Calculated properties

| compound | symmetry | system | theory | remark | result | observed |
|---|---|---|---|---|---|---|
| ZrNiIr | Imma | (112) surface, no spin | DFT-r2SCAN | - | vacuum work function 4.27 eV | - |
| rhombohedral Ti₄C₃O | R3̄m, #166 | - | linear response in r2SCAN | - | electron-phonon coupling parameter λel-ph 0.61 | - |
| Na2Ga2GeS6 | Fdd2 | (111) surface | DFT-r2SCAN | - | surface energy γ 0.42 J/m2 | - |
| orthorhombic K₂ZrSe₃ (potassium zirconium selenide) | Cmc2₁, #36 | - | strained cells' levels (r2SCAN, without spin-orbit coupling) | - | deformation potential constant E1 for electrons 2.0 eV | - |
| tetragonal AgCuIn₁₀S₁₆ (silver copper indium sulfide) | P4̄m2, #115 | - | strained cells' stresses (r2SCAN) | - | longitudinal modulus CL as entered in AMSET 108 GPa | - |
| C15 ScCo₂ | - | - | DFT-r2SCAN | - | enthalpy of formation -0.28 eV/atom | formation enthalpy -97.5 kJ/mol (give or take 0.022, by direct synthesis calorimetry) |
| tetragonal Mn₂Pd₄GaSb (manganese palladium gallium antimonide) | P4/mmm, #123 | - | DFT-r2SCAN | - | maximum atomic magnetic moment μ_max 4.24 μB; μ_0M_s 0.80 T; abs((N_↑ − N_↓)/(N_↑ + N_↓)) at EF 7 %; energy of the lowest non-ferromagnetic order relative to the ferromagnetic state 8 meV per magnetic atom | - |
| orthorhombic AgAlTeS | I2₁2₁2₁, #24 | - | MPB, on r2SCAN with the gap of HSE06 | - | smallest centre-to-centre separation of a waveguide pair at λ = 1310 nm 1361 nm | - |
| monoclinic sodium hexatitanate (Na₂Ti₆O₁₃) | C2/m, #12 | - | r2SCANh | - | high-frequency dielectric constant 4.49; lowest optical phonon frequency at Γ 59 1/cm; maximum phonon frequency ω_max at Γ (with NAC) 1024 1/cm | - |
| tetragonal YZr₄N₅ (yttrium zirconium nitride) | I4/m, #87 | - | phonons alone in r2SCAN, at 300 K | - | r2SCAN electron mean free path at 300 K, including any spin-orbit correction 5.2 nm; resistivity due to phonon scattering at 300 K, calculated with the r2SCAN functional and any correction for spin-orbit interaction 18.48 uOhm cm | - |
| tetragonal Sr₂SbH | P4/nmm, #129 | - | Kwant, on bands from HSE06 with spin-orbit coupling | for an indirect gap, without phonons | J_tunnel at 0.3 V reverse bias -0.26 log₁₀ of A/cm² | - |
| Au4SiO4 | P42/n | - | DFT-r2SCAN | - | κL along the highest-κ direction at 300 K (r2SCAN, BTE) 3.33 W m⁻¹ K⁻¹ | - |
| orthorhombic La-Tl-Bi compound LaTl₂Bi₂ | Cmcm, #63 | - | r2SCAN+rVV10, with independent particles | - | extinction coefficient κ of the film at a wavelength of 248 nm 2.54; n (film, λ = 248 nm) 1.26 | - |
| rhombohedral Hf-Ni-Ga compound Hf₂NiGa₃ | R3̄m, #166 | - | DFT-r2SCAN | - | shear elastic modulus 92 GPa; Young's modulus 227 GPa | - |
| tetragonal KGaTe₂ (potassium gallium telluride) | I4̄2d, #122 | - | HSE06 with spin-orbit coupling | - | theoretical band gap Eg 2.00 eV | - |
| monoclinic In₃MoO₇ (indium molybdenum oxide) | P2₁, #4 | - | derived from Berry phases for the Born charges (r2SCAN+U) | - | largest principal Born effective charge of Mo 7.62 e | - |
| cubic mercury telluride (HgTe) | F4̄3m, #216 | temperature: 300 | Boltzmann equation in PBEsol | - | phonon ⟨Γ/ω⟩ at 300 K (PBEsol, BTE) 3.90 %; fraction of lattice thermal conductivity due to wave-like tunneling at 300 K from the Boltzmann transport equation with PBEsol 3.00 % | - |
| tetragonal AgAlSiTe₄ | I4̄, #82 | - | DFT-r2SCAN | - | D_calc 5.13 g/cc; decomposition energy (negative if stable) 2 meV per atom; cohesive energy 3.18 eV/atom | - |
| monoclinic KCd₂Br₅ (potassium cadmium bromide) | P2₁/m, #11 | - | r2SCAN+rVV10 | - | D_calc 4.15 g/cc; decomposition energy (negative if stable) 75 meV per atom; cohesive energy 2.60 eV/atom | - |
| orthorhombic Ho₄PtSi₃ (holmium platinum silicide) | Pmm2, #25 | - | DFT-r2SCAN | - | lowest principal value of ρe-ph at 300 K from the r2SCAN functional 33.68 uOhm cm | - |
| monoclinic ScZr₅N₄ (scandium zirconium nitride) | C2/m, #12 | (100) surface | DFT-r2SCAN | - | vacuum work function 3.30 eV | - |
| rhombohedral AgHf₄N₃ (silver hafnium nitride) | R3̄m, #166 | - | DFT-HSE06 | - | theoretical band gap Eg 0.00 eV | - |
| tetragonal Ta-Co-Al compound Ta₂CoAl₈(112) surface | P4/mmm, #123 | no spin | DFT-r2SCAN | - | vacuum work function 4.31 eV | - |
| tetragonal Ag₂MnSnS₄ (silver manganese tin sulfide) | I4̄, #82 | - | DFT-r2SCAN | - | magnetization M 0.00 Bohr magnetons per atom | - |
| trigonal TiNb₂C₃ (titanium niobium carbide) | P3̄m1, #164 | - | DFT-r2SCAN | - | shear elastic modulus 211 GPa; Young's modulus 511 GPa | - |
| orthorhombic CsSn₆Te₈ (cesium tin telluride) | Immm, #71 | - | r2SCAN+rVV10 | - | bulk elastic modulus 35 GPa | - |
| Bi4InSe7 | P-3m1 | - | r2SCAN+rVV10, with independent particles | - | extinction coefficient κ of the film at a wavelength of 193 nm 1.45; n (film, λ = 193 nm) 0.90 | - |
| tetragonal Pd₅TlAs (palladium thallium arsenide) | P4/mmm, #123 | - | DFT-r2SCAN | - | enthalpy of formation -0.38 eV/atom | - |
| tetragonal AgCuZnSiTe₄ | I4̄, #82 | - | AMSET without the carriers' screening of phonons (r2SCAN's bands fitted to HSE06's, with spin-orbit coupling) | - | POP share of the total hole scattering rate at 600 K (pure crystal) 93 %; p-type power factor anisotropy at 600 K (AMSET, best-axis peak over worst-axis value at the same doping) 1.1; doping-optimised p-type AMSET power factor along the most favourable axis at 600 K 22.4 μW/(cm K²); AMSET-predicted p-type electrical conductivity at a carrier density of 10¹⁹ cm⁻³ and T = 600 K 104 S/cm; hole mobility at p = 10¹⁹ cm⁻³ and 600 K (AMSET) 65 cm²/Vs | - |
| zinc blende aluminum nitride | - | - | DFT-HSE06 | - | magnetization M 0.00 Bohr magnetons per atom | - |
| kesterite copper zinc silicon sulfide | I4̄, #82 | - | strained cells' stresses (r2SCAN+rVV10) | - | longitudinal modulus CL as entered in AMSET 142 GPa | - |
| orthorhombic Ti-Mo compound Ti₅Mo₃ | Pmm2, #25 | - | DFT-r2SCAN | - | enthalpy of formation -0.04 eV/atom | - |